DFT results

When the (110) surface of Ta3MoSi2 (space group Fmm2) (4.3 Å film) is calculated with r²SCAN, the E$_{surf}$ is 2.39 J/m2. We ran HSE06 on a neutral Cu vacancy in Tl2Cu2HfSe4 (space group C2/m) (27-atom cell) (remark: doubtful: the run may have ended in a false, metastable or unconverged electronic or spin state) and found that its calculated widest band gap in the vicinity of the Fermi level is 0.894 eV and its calculated HOMO-LUMO energy gap ΔE$_{HL}$ is 0.000 eV. When a neutral vacancy on the manganese sublattice (V$_{\mathrm{Mn}}$) (site 1 of 2) in Cs$_{2}$Mn$_{3}$Se$_{4}$ (space group Ibam) (36-atom supercell, referenced to the pure elements) is calculated with TM (remark: not the ground state; doubtful: it includes the strain energy of another functional's geometry), the defect formation energy is 2.86 eV. When Ni6TiSiGe3 (space group P-6m2) is calculated with LDA, the density of states N(E) averaged over approximately E$_{F}$ ± 0.4 eV is 0.596 states/eV per atom. When Nb$_{2}$RhAl$_{3}$ (space group P6$_{3}$/mmc) is calculated with r²SCAN+SOC, the formation enthalpy is -0.68 eV/atom. We ran vdW-DF-cx on a substitutional molybdenum impurity at the tantalum site (Mo$_{\mathrm{Ta}}$) (next to 3 Ge, 5 Si, 2 Ta and 2 Ti) in ordered TaTi$_{3}$Si$_{2.5}$Ge$_{1.5}$ (space group Pm) (1 out of 4) and found that its density of states N(E) averaged over approximately E$_{F}$ ± 0.4 eV is 0.622 states/eV per atom. We ran GAM on MgSc$_{2}$N (space group P6$_{3}$/mmc) (remark: doubtful: it includes the strain energy of another functional's geometry) and found that its formation enthalpy is -0.61 eV/atom. We ran GGA-PBEsol on Fe5Ir6Ga (space group C2/m) (remark: not the ground state) and found that its formation enthalpy is -0.06 eV/atom. When an ultrathin sheet of CoSb$_{2}$O$_{3}$Br$_{2}$ (space group P$\bar{1}$) (1-layer slab) is calculated with HISS (remark: not the ground state), the conduction-band effective mass is 0.48 m_0. When Ta$_{3}$Te$_{4}$ (space group P6$_{3}$/m) is calculated with r²SCAN, the volume is 26.1 Å³ per atom. We ran revTPSS on a neutral indium-on-arsenic antisite defect (In$_{\mathrm{As}}$) (next to 4 In) in ordered In$_{0.6}$Al$_{0.4}$P$_{0.6}$As$_{0.4}$ (space group Imm2) (30 atoms per supercell) and found that its calculated HOMO-LUMO energy gap ΔE$_{HL}$ is 0.000 eV. We ran r²SCAN on the (110) surface of ScNi (space group Pm-3m) (8.8 Å film) and found that its E$_{surf}$ is 1.40 J/m2. When the (1 1 0) facet of Hf$_{3}$Zr$_{2}$N$_{4}$ (space group C2/m) (12.1 Å thick layer) is calculated with GGA-PBEsol, the density of states N(E) averaged over approximately E$_{F}$ ± 0.2 eV is 0.507 states/eV per atom. We ran r²SCAN on a neutral Cd vacancy (site 2 of 3) in Pb3Cd3S5Se (space group P1) (24-atom cell) and found that its mean radial displacement of the defect's first coordination shell (positive outward) is 0.184 Å and its largest host-atom relaxation distance is 0.326 Å. We ran GGA-PBEsol on a substitutional titanium impurity at the silicon site (Ti$_{\mathrm{Si}}$) in thortveitite-type In$_{2}$Si$_{2}$O$_{7}$ (1 out of 6) and found that its substitutional energy is -0.27 eV. We ran r²SCAN on Ag$_{3}$Ga$_{2}$Al$_{6}$ (space group R$\bar{3}$m) and found that its cell length a is 2.911 Å and its length of lattice vector c is 74.00 Å. When Ag$_{2}$CdGeTeS$_{3}$ (space group P1) is calculated with r²SCAN, the volume is 25.0 Å³ per atom. We ran WC on Mg2Cd3Te5 (space group Imm2) and found that its calculated lowest direct band-gap energy E$_{dir}$ is 1.278 eV. In the lab, Cd0.6Mg0.4Te (alloy, F-43m) shows a band gap of 2.35 eV (film, 5 K). We ran optB88-vdW on a substitutional mercury impurity at the gallium site (Hg$_{\mathrm{Ga}}$) in LaPdGa (space group P$\bar{6}$m2) (1 out of 12) (remark: doubtful: it includes the strain energy of another functional's geometry) and found that its substitutional energy is 0.53 eV. We ran HISS on a substitutional silicon impurity at the gold site (Si$_{\mathrm{Au}}$) in AuIn$_{2}$ (space group Fm$\bar{3}$m) (1 out of 8) and found that its density of states N(E) averaged over approximately E$_{F}$ ± 0.4 eV is 0.298 states/eV per atom. We ran r²SCAN+D3(BJ) on an ultrathin sheet of AlBiSe (space group P2$_{1}$/m) (1-layer slab) and found that its IP is 4.49 eV. We ran r²SCAN on a neutral manganese-on-iron antisite defect (Mn$_{\mathrm{Fe}}$) in Mn$_{3}$Fe$_{3}$Ge$_{2}$ (space group P$\bar{6}$m2) (24 atoms per supercell) and found that its density of states N(E) averaged over approximately E$_{F}$ ± 0.4 eV is 0.711 states/eV per atom, its degree of spin polarisation around E$_{F}$ is -32.44 %, its net spin magnetization integrated over the cell is 53.97 μ_B and its largest local magnetic moment (spin contribution) is 3.506 μ_B. We ran r²SCAN+D3(BJ)-ATM on the (11$\bar{2}$0) facet of ZnO (space group R3m) (9.7 Å thick layer) and found that its calculated band gap is 1.63 eV. When bulk ZnO (wurtzite, P63mc) is measured, the band gap is 3.37 eV. When InGaNAs (space group Pmc21) is calculated with GGA-PBEsol, the Debye temperature (elastic) is 327.5 K.